Simulation summary

MnRbCsF₆ (space group F4̄3m) by r²SCAN+U -> volume 18.6 A^3/atom
CaCl₂ (space group Pnma) by PBE -> volume 26.9 A^3/atom [expt.: CaCl2 (Pnnm): volume = 28.09 Å³/atom (diffraction)]
AuThSi (space group P6̄m2) by r2SCAN -> volume 22.3 A^3/atom [expt.: volume = 21.81 Å³/atom (diffraction)]
AlOCl (space group Pca2₁) by HSE06+D3 -> volume 18.2 A^3/atom [expt.: AlOCl (Pmmn): volume = 16.71 Å³/atom (diffraction)]
Gd2ThSi6 (space group P6/mmm) by r2SCAN -> volume 19.8 A^3/atom
LiScCo4 (space group F-43m) by r2SCAN -> volume 13.0 A^3/atom
YTa3N4 (space group P63/mmc) by r2SCAN -> volume 11.4 A^3/atom
CuCs₃C₄ (space group R3̄m) by r2SCAN -> volume 30.3 A^3/atom
RuCoBa₂O₆ (space group P6₃mc) by r2SCAN -> volume 13.1 A^3/atom
TaRbN₂ (space group R3̄m) by r2SCAN -> volume 14.6 A^3/atom
xenotime-type ScPO₄ by r2SCAN -> volume 10.5 A^3/atom [expt.: volume = 10.50 Å³/atom (diffraction)]
Sn₂NbZr₅ (space group P4̄m2) by r2SCAN -> volume 21.7 A^3/atom
ellisite (Tl₃AsS₃) (space group R3m) by r2SCAN -> volume 27.7 A^3/atom [expt.: volume = 26.41 Å³/atom (diffraction)]
MnHgCs₂F₆ (space group Fm3̄m) by r²SCAN+U -> volume 17.6 A^3/atom
RbAuBr3 (space group C2/m) by r²SCAN+rVV10 -> volume 32.6 A^3/atom [expt.: volume = 33.93 Å³/atom (diffraction)]
CsAuO2 (space group Cmcm) by HSE06 -> volume 24.9 A^3/atom